Simulation summary

Crystal  Space group  System  Theory  Remark  Result  experiment
silver gallium selenide (AgGaSe2)  P4_2/m, no. 84  -  r²SCAN  -  polycrystalline shear modulus in the Voigt-Reuss-Hill approximation 4.06 GPa; E_VRH 10.57 GPa; elastic modulus C11 13.57 GPa; elastic modulus C12 1.13 GPa; elastic modulus C13 4.58 GPa  -
magnesium mercury telluride (MgHg2Te3)  Imm2, no. 44  -  PET-MAD-S 1.6 (machine-learned potential)  -  polycrystalline shear modulus in the Voigt-Reuss-Hill approximation 10.98 GPa; E_VRH 30.05 GPa; isotropic Poisson ratio (VRH) 0.369; vL (polycrystal) 2.875 km s⁻¹; polycrystalline shear wave velocity 1.309 km s⁻¹; Debye characteristic temperature from elastic data 134.4 K  -
ruthenium cobalt silicide (Ru2CoSi)  F-43m, no. 216  -  r²SCAN  doubtful: the cell is unstable against strain in DFT  polycrystalline shear modulus in the Voigt-Reuss-Hill approximation 66.43 GPa; E_VRH 182.0 GPa; elastic modulus C11 280.9 GPa; elastic modulus C12 209.0 GPa; elastic modulus C44 100.1 GPa; isotropic Poisson ratio (VRH) 0.370  -
intermetallic TaW2Ti4Cu2  C2/m, no. 12  -  EAM (force field)  doubtful: it relaxed to a cell whose proportions differ from the given one's by over 8%  polycrystalline shear modulus in the Voigt-Reuss-Hill approximation 51.23 GPa; E_VRH 137.4 GPa; isotropic Poisson ratio (VRH) 0.342; vL (polycrystal) 4.665 km s⁻¹; polycrystalline shear wave velocity 2.289 km s⁻¹; Debye characteristic temperature from elastic data 301.4 K  -
NiSn  C2/m  -  MACE-MPA-0 (machine-learned potential)  -  polycrystalline shear modulus in the Voigt-Reuss-Hill approximation 52.00 GPa; E_VRH 135.2 GPa; isotropic Poisson ratio (VRH) 0.300; vL (polycrystal) 4.571 km s⁻¹; polycrystalline shear wave velocity 2.443 km s⁻¹; Debye characteristic temperature from elastic data 316.5 K  -
Al  Fm-3m, no. 225  -  PET-MAD-S 1.6 (machine-learned potential)  -  polycrystalline shear modulus in the Voigt-Reuss-Hill approximation 31.26 GPa; E_VRH 83.36 GPa; total energy with respect to the Pm-3n structure -109.2 meV atom⁻¹; isotropic Poisson ratio (VRH) 0.334; vL (polycrystal) 6.669 km s⁻¹; polycrystalline shear wave velocity 3.334 km s⁻¹  shear modulus = 25 GPa (fcc, 298 K), Young's modulus = 72 GPa (pure, soft), Poisson's ratio = 0.35 (fcc), longitudinal speed of sound = 6.26 km/s (293 K, isotropic solid), transverse speed of sound = 3.04 km/s (polycrystal, 295 K)
Na2Rb2TeSe  Imma  -  MACE-MPA-0 (machine-learned potential)  -  polycrystalline shear modulus in the Voigt-Reuss-Hill approximation 7.89 GPa; E_VRH 19.94 GPa; isotropic Poisson ratio (VRH) 0.265; vL (polycrystal) 2.849 km s⁻¹; polycrystalline shear wave velocity 1.612 km s⁻¹; Debye characteristic temperature from elastic data 157.9 K  -
intermetallic Fe2Ni9Pb  P4/mmm, no. 123  lattice fixed to that of Fe2Ni9Ge  MACE-MPA-0 (machine-learned potential)  -  polycrystalline shear modulus in the Voigt-Reuss-Hill approximation 101.1 GPa; E_VRH 268.4 GPa; elastic modulus C11 353.2 GPa; elastic modulus C12 213.4 GPa; elastic modulus C13 212.6 GPa; elastic modulus C33 347.4 GPa  -
intermetallic NbPt6Ga  P4/mmm, no. 123  -  PET-OMat-S (machine-learned potential)  -  polycrystalline shear modulus in the Voigt-Reuss-Hill approximation 78.05 GPa; E_VRH 209.2 GPa; elastic modulus C11 305.0 GPa; elastic modulus C12 172.2 GPa; elastic modulus C13 178.0 GPa; elastic modulus C33 293.5 GPa  -
MgLi2SiS4  I-42m, no. 121  -  PET-MAD-S 1.6 (machine-learned potential)  -  polycrystalline shear modulus in the Voigt-Reuss-Hill approximation 20.25 GPa; E_VRH 52.99 GPa; elastic modulus C11 68.85 GPa; elastic modulus C12 45.07 GPa; elastic modulus C13 34.01 GPa; elastic modulus C33 56.59 GPa  -
Fr2KAlCl6  Fm-3m  -  PET-MAD-S 1.6 (machine-learned potential)  -  polycrystalline shear modulus in the Voigt-Reuss-Hill approximation 11.79 GPa; E_VRH 30.17 GPa; elastic modulus C11 46.97 GPa; elastic modulus C12 10.73 GPa; elastic modulus C44 8.78 GPa; isotropic Poisson ratio (VRH) 0.280  -
ZrGeO4  I4_1/amd, no. 141  -  PET-OMat-S+D3(BJ) (machine-learned potential)  -  polycrystalline shear modulus in the Voigt-Reuss-Hill approximation 81.71 GPa; E_VRH 215.5 GPa; elastic modulus C11 345.2 GPa; elastic modulus C12 79.04 GPa; elastic modulus C13 135.8 GPa; elastic modulus C33 409.8 GPa  -